DFT results

At the DFT-PBE level, MnFe2Ge (R-3m) (+3% biaxial strain in the (0001) plane) (remark: doubtful) shows an average DOS within approximately ±0.4 eV of the Fermi level of 0.836 states/eV per atom, a largest local spin magnetic moment μ_spin of 2.588 Bohr magnetons, a strain energy E_s of 27.46 meV per atom and an average in-plane stress (σ_xx + σ_yy)/2 (tensile > 0) of 11.93 GPa.
According to DFT-PBEsol, La4PdNiO8 (lanthanum palladium nickel oxide) (#12) (remark: not the ground state) has an average DOS within approximately ±0.4 eV of the Fermi level of 0.197 states/eV per atom, a spin polarization near the Fermi level of -15.88 % and a largest local spin magnetic moment μ_spin of 0.902 Bohr magnetons.
According to DFT (r2SCAN), Tl8WSSe6 (#156) has an average DOS within approximately ±0.4 eV of the Fermi level of 0.431 states/eV per atom.
According to DFT-PBE, ZrPdNi2Si4 (zirconium palladium nickel silicide) (#6) (ε_biax = +4.5% in the (001) plane, all other strains zero) has an average DOS within approximately ±0.4 eV of the Fermi level of 0.464 states/eV per atom.
According to DFT-PBEsol, MoSi7C8 (#160) has an average DOS within approximately ±0.4 eV of the Fermi level of 0.121 states/eV per atom.
At the r²SCAN+rVV10 level, Zn2TaNb3Ge4Sb2 (#107) shows an average DOS within approximately ±0.4 eV of the Fermi level of 0.540 states/eV per atom.
According to DFT-PBEsol, Nb2TiTaO8 (niobium titanium tantalum oxide) (#8) (lattice parameters set to Nb2TiVO8 values) has an average DOS within approximately ±0.4 eV of the Fermi level of 0.244 states/eV per atom.
At the DFT-PBE level, skutterudite NiSb3 (lattice parameters set to RhSb3 values) shows an average DOS within approximately ±0.4 eV of the Fermi level of 0.536 states/eV per atom.
According to DFT-PBEsol, PdSe2 (palladium selenide) (#205) (at 3 gigapascals) has an average DOS within approximately ±0.4 eV of the Fermi level of 0.550 states/eV per atom and a relative enthalpy (1T phase taken as zero) of 37.06 meV per atom.
At the DFT (r2SCAN) level, Nb3AlC2 (P63/mmc) (+2% biaxial strain in the (0001) plane, other dimensions held) shows an average DOS within approximately ±0.4 eV of the Fermi level of 0.324 states/eV per atom, a strain energy E_s of 16.41 meV per atom and an average in-plane stress (σ_xx + σ_yy)/2 (tensile > 0) of 9.372 GPa.
According to DFT-PBEsol, ZrVTi2Ge2Si6 (#5) (lattice parameters set to HfZrTi2Ge2Si6 values) (remark: doubtful: the average over energy may be far from the value at the Fermi level itself, and can even change the other way) has an average DOS within approximately ±0.4 eV of the Fermi level of 0.344 states/eV per atom.
According to DFT (LDA), AlB2As3 (#164) has an average DOS within approximately ±0.4 eV of the Fermi level of 0.337 states/eV per atom.
According to DFT (r2SCAN), TaRu2IrO8 (Imm2) (at 10 GPa) has an average DOS within approximately ±0.4 eV of the Fermi level of 0.443 states/eV per atom.
At the DFT-PBEsol level, Hf2WTiO8 (hafnium tungsten titanium oxide) (#12) (+0.8% isotropic strain within the (010) plane) (remark: doubtful) shows an average DOS within approximately ±0.4 eV of the Fermi level of 0.518 states/eV per atom.
At the DFT-PBEsol level, the Au-In-Sn compound Au2In6Sn (#164) (+1.2% isotropic strain within the (0001) plane) (remark: doubtful) shows an average DOS within approximately ±0.4 eV of the Fermi level of 0.336 states/eV per atom and a strain energy E_s of 2.242 meV per atom.
At the DFT (LDA) level, ZrTi3Nb2N6 (zirconium titanium niobium nitride) (#123) shows an average DOS within approximately ±0.4 eV of the Fermi level of 0.441 states/eV per atom.
According to DFT-PBEsol, Zr8Mo4CN3 (#164) (at 16 gigapascals) has an average DOS within approximately ±0.4 eV of the Fermi level of 0.841 states/eV per atom.
According to DFT-PBEsol, HfTa3Si4 (hafnium tantalum silicide) (#51) has an average DOS within approximately ±0.4 eV of the Fermi level of 0.399 states/eV per atom.
At the DFT-PBEsol level, Al3C2Si (#194) (lattice parameters set to Ti3C2Si values) shows an average DOS within approximately ±0.4 eV of the Fermi level of 0.357 states/eV per atom.
At the vdW-DF-cx level, the La-Bi compound La4Bi3 (#220) shows an average DOS within approximately ±0.4 eV of the Fermi level of 0.949 states/eV per atom.
According to r²SCAN+rVV10, Nb2W2Se7Te (Cm) (remark: doubtful) has an average DOS within approximately ±0.4 eV of the Fermi level of 0.429 states/eV per atom.
According to DFT-PBE, GdFeO3-type SrRuO3 (uniaxial strain ∥ [001]: -1%) has an average DOS within approximately ±0.4 eV of the Fermi level of 0.831 states/eV per atom.
At the DFT-PBEsol level, HfTiN2 (C2) (-1.2% biaxial strain in the (001) plane) shows an average DOS within approximately ±0.4 eV of the Fermi level of 0.378 states/eV per atom, a strain energy E_s of 4.782 meV per atom and an average in-plane stress (σ_xx + σ_yy)/2 (tensile > 0) of -6.179 GPa.
According to DFT-PBE, TiMoN2 (titanium molybdenum nitride) (#194) has an average DOS within approximately ±0.4 eV of the Fermi level of 0.545 states/eV per atom.
At the DFT-PBEsol level, ordered Ta0.5Nb0.5N (#156) (uniaxial strain ∥ [11-20]: +1%) shows an average DOS within approximately ±0.4 eV of the Fermi level of 0.195 states/eV per atom, a strain energy E_s of 1.772 meV per atom and a uniaxial stress σ (positive in tension) of 5.375 GPa.
According to SCAN, Ga3N2Sb (P63mc) has an average DOS within approximately ±0.4 eV of the Fermi level of 0.185 states/eV per atom.
At the SCAN level, SnSi5C2Ge4 (#8) (uniaxial strain ∥ [100]: +1.6%) shows an average DOS within approximately ±0.4 eV of the Fermi level of 0.047 states/eV per atom, a strain energy E_s of 2.101 meV per atom and a uniaxial stress σ (positive in tension) of 2.398 GPa.
At the r²SCAN+rVV10 level, Mo3VS8 (molybdenum vanadium sulfide) (#44) shows an average DOS within approximately ±0.4 eV of the Fermi level of 0.230 states/eV per atom.
At the DFT-PBEsol level, Ti2V4TaNbSi8 (#38) (uniaxial strain ∥ [100]: -0.8%) shows an average DOS within approximately ±0.4 eV of the Fermi level of 0.618 states/eV per atom, a strain energy E_s of 0.483 meV per atom and a uniaxial stress σ (positive in tension) of -1.108 GPa.
According to WC, YCo4B (yttrium cobalt boride) (#191) (in the ferromagnetic phase) has an average DOS within approximately ±0.4 eV of the Fermi level of 1.138 states/eV per atom, a spin polarization near the Fermi level of -52.54 % and a largest local spin magnetic moment μ_spin of 1.484 Bohr magnetons. Experimentally, YCo4B (P6/mmm) has an ordered moment of 0.6 μB (powder, for Co, neutron diffraction).
According to DFT-PBEsol, LiTi2Te4 (lithium titanium telluride) (#227) (remark: doubtful) has an average DOS within approximately ±0.4 eV of the Fermi level of 0.606 states/eV per atom and a spin polarization near the Fermi level of 47.11 %.
At the DFT-PBE level, Ca3Zn4As4 (Immm) (at 10 GPa) shows an average DOS within approximately ±0.4 eV of the Fermi level of 0.166 states/eV per atom.